Simulation summary

Calculations on NbBiBa₂O₆ (Fm-3m, No. 225) with r2SCAN (remark: doubtful: it includes the strain energy of another functional's geometry) yield a formation energy of -2.71 eV/atom.
With HSE06@PBE, we obtain for ordered Mg₀.₅Zn₀.₅Se (P3m1, No. 156) (+0.75% axial strain in the [11-20] direction) a calculated energy gap of 2.46 eV.
Calculations on Mo₃W₄ (I4mm, No. 107) with MACE-MPA-0 (machine-learned potential) yield an elastic stiffness c11 of 316.2 GPa, an elastic stiffness c12 of 216.1 GPa, an elastic stiffness c13 of 154.7 GPa, an elastic stiffness c33 of 417.3 GPa and an elastic stiffness c44 of 34.95 GPa.
Calculations on SnPbSrBaO₆ (I-4, No. 82) with PBE yield a formation energy of -1.95 eV/atom.
Calculations on a sheet of ordered Zn₀.₅Hg₀.₅Br₂ (in-plane εxx = εyy = +2.4%) with PET-MAD-S 1.6 (machine-learned potential) yield a lowest optical-branch frequency at the BZ center (negative for an imaginary mode) of 33.86 cm^-1.
As measured, TiS2 (P-3m1) has a band gap of 0.3 eV (give or take 0.1, an indirect gap, at an unstated temperature, by angle-resolved photoemission, on a nearly stoichiometric sample). Calculations on TiS2 (P-3m1) with LDA yield a calculated energy gap of 0.00 eV.
With PBEsol, we obtain for MgAc4HgGe2 (R-3m) a density of electronic states g(E) within roughly 0.2 eV on either side of the Fermi level of 0.966 states/eV per atom.
With MACE-MPA-0 (machine-learned potential), we obtain for Al₂GaLuO₆ (R3, No. 146) an elastic stiffness c44 of 89.31 GPa, a Poisson's ratio from the Hill-averaged bulk and shear moduli of 0.282, a polycrystalline longitudinal sound velocity of 6.833 km/s, a S-wave velocity of the polycrystalline material of 3.764 km/s and a Debye temperature derived from elastic moduli of 579.8 K.
Calculations on Cu₂Mg₃O₄Cl₂ (I4/mmm, No. 139) with r2SCAN+D3(BJ) yield a density ρ of 3.975 g/cm^3, a mean nearest-neighbour distance of 2.129 Å, a lattice constant a of 3.712 Å, a lattice constant c of 20.31 Å and a mean distance between the Mg site and its first-shell neighbors of 2.314 Å.
Calculations on SnCu₂Ag (P3m1, No. 156) with MACE-MPA-0 (machine-learned potential) yield a formation energy of 0.22 eV/atom.
With PBE+U, we obtain for FeLi₂CsO₃ (Pmmn, No. 59) an average volume per atom of 19.0 Å³ per atom.
With rigid-ion Morse (force field), we obtain for Mg2ZnO3 (Immm) (-2.4% biaxial strain in the (010) plane) a strain energy of 12.61 meV/atom and a mean in-plane stress (negative in compression) of -9.576 GPa.
Calculations on HgZnSeTe (P3m1) (+1.5% biaxial strain in the (11-20) plane) with rev-vdW-DF2 yield an average volume per atom of 30.5 Å³ per atom.
With PBE, we obtain for ZnPbTe₂ (P-4m2, No. 115) a formation energy of -0.36 eV/atom.
With PET-MAD-S 1.6 (machine-learned potential), we obtain for Hf4AlN3 (P63/mmc) a lowest optical-branch frequency at the BZ center (negative for an imaginary mode) of 39.75 cm^-1.
With PBEsol, we obtain for Ni₄YGd₃Sb₄ (P-43m, No. 215) (12 GPa) an average volume per atom of 18.9 Å³ per atom.
With PBEsol, we obtain for Mn₂Ba₂As₂O (P6₃/mmc, No. 194) (remark: not the ground state; without LO-TO splitting) a top zone-centre optical mode of 394 cm^-1.
With PBE, we obtain for a sheet of HfZrS2Se2 (-0.75% biaxial strain in its plane) a mean nearest-neighbour distance of 2.599 Å, a distance between the outermost atomic planes of 3.263 Å, a minimum first-shell coordination distance d_min of Zr of 2.573 Å and a longest Zr–neighbour distance in the first coordination sphere of 2.700 Å.
With PET-OMAD-S (machine-learned potential), we obtain for PbSn4S5 (I4/mmm) a lowest optical-branch frequency at the BZ center (negative for an imaginary mode) of 12.24 cm^-1.
With r2SCAN, we obtain for TaBiPb₂O₆ (P4/mmm, No. 123) a density of electronic states g(E) within roughly 0.2 eV on either side of the Fermi level of 0.195 states/eV per atom.
With HSE06@PBE, we obtain for HfZr3Se8 (I-42m) a calculated energy gap of 1.45 eV.
Calculations on Sb2Se2Te (R-3m) with LDA (remark: without LO-TO splitting) yield a top zone-centre optical mode of 191 cm^-1.
With r2SCAN, we obtain for TlF (F-43m, No. 216) (remark: doubtful) a hole effective mass (harmonic mean over directions) of 1.432 m₀.
With PBE, we obtain for Ca2ZrPtO6 (C2/m) a calculated energy gap of 1.21 eV.
Calculations on CoLi₂Cl₄ (Cmmm, No. 65) with SevenNet-l3i5 (machine-learned potential) yield an average volume per atom of 19.4 Å³ per atom.
Calculations on AlGaInP₃ (P3m1, No. 156) (+1% equibiaxial strain in (0001)) with PBE yield a calculated Eg (direct) of 1.158 eV.
Experiment gives unstrained BaTiO3 (P4mm) a band gap of 3.2 eV. Calculations on tetragonal BaTiO3 (P4mm) (+1.8% shear strain between [110] and [001]) with rev-vdW-DF2 (remark: doubtful: the cells may differ in a second way, such as a distortion that only some of them made, so their differences needn't come from the stated change) yield a calculated energy gap of 2.08 eV.
Calculations on cubic perovskite HgCsCl₃ (+0.75% axial strain in the [110] direction) with PBE yield a lowest optical-branch frequency at the BZ center (negative for an imaginary mode) of 33.80 cm^-1.
With SevenNet-0 (machine-learned potential), we obtain for T′-phase CuNd₂O₄ (shear strain of +3.6% between the [100] and [001] directions) a strain energy of 1.896 meV/atom and a shear component of the stress tensor of 1.218 GPa.
When BeSe (F-43m) is measured, the highest zone-centre phonon is 501 cm⁻¹ (film, Raman scattering). With PBEsol, we obtain for B3 BeSe (shear strain of +1.5% between the [110] and [001] directions) (remark: without LO-TO splitting) a top zone-centre optical mode of 514 cm^-1.
With HSE06@PBE, we obtain for CdMgGe₂O₄ (Pm, No. 6) a calculated Eg (direct) of 2.512 eV.
With SCAN, we obtain for Ga₂In₃BN₆ (P3m1, No. 156) a calculated energy gap of 0.36 eV.